We ran BEEF-vdW on rhombohedral Y4PdAu2Zn (R-3m, No. 166) and found that its volume is 23.2 Å³ per atom.

We ran PET-MAD-S 1.6 (machine-learned potential) on monoclinic Si2GeC3 (Cm, No. 8) (under biaxial strain of -0.8% in the (100) plane) and found that its volume is 10.7 Å³ per atom.

We ran PET-OMAD-S (machine-learned potential) on rhombohedral Ni3Te4 (R-3m, No. 166) (at 15 GPa) and found that its volume is 17.4 Å³ per atom.

When tetragonal Cu2ZnO4 (I41/a, No. 88) is calculated with r²SCAN, the volume is 9.7 Å³ per atom.

We ran EAM (force field) on orthorhombic W5Co (Cmmm, No. 65) (-2.25% uniaxial deformation along [100]) and found that its volume is 15.3 Å³ per atom.

When Ti2CoNiSi2 (R3m) (+1% biaxial strain in the (0001) plane) is calculated with PBEsol, the volume is 14.4 Å³ per atom.

When tetragonal ZrNbMo2Cr4C4 (I4mm, No. 107) (at 7.5 GPa) is calculated with HISS, the volume is 10.9 Å³ per atom.

When trigonal CsGeO6I (P312, No. 149) is calculated with AM05, the volume is 17.5 Å³ per atom.

Measurements on C11H20N2O3 (P1) find a volume of 8.64 Å³/atom (298 K, diffraction). When triclinic C11H20N2O3 (P1, No. 1) is calculated with rVV10, the volume is 8.2 Å³ per atom.

We ran PBEsol on tetragonal La3Mg4Y (P4/mmm, No. 123) and found that its volume is 29.0 Å³ per atom.

We ran r²SCAN on Ta2N (P-31m) (-0.75% biaxial strain in the (0001) plane) and found that its volume is 13.2 Å³ per atom.

We ran vdW-DF2 on PbSn2S3 (P-3m1) and found that its volume is 29.0 Å³ per atom.

When tetragonal NaAg2PS4 (I-42m, No. 121) is calculated with PET-OMat-S (machine-learned potential), the volume is 22.9 Å³ per atom.

When rhombohedral Pb4SnSe5 (R-3m, No. 166) is calculated with GFN1-xTB (tight binding), the volume is 25.2 Å³ per atom.

We ran LDA on orthorhombic Au2HgSiS2Se2 (Fmm2, No. 42) and found that its volume is 22.5 Å³ per atom.

When Pt2B (Pnnm) (at 16 GPa) is calculated with PET-OMat-S (machine-learned potential), the volume is 12.5 Å³ per atom.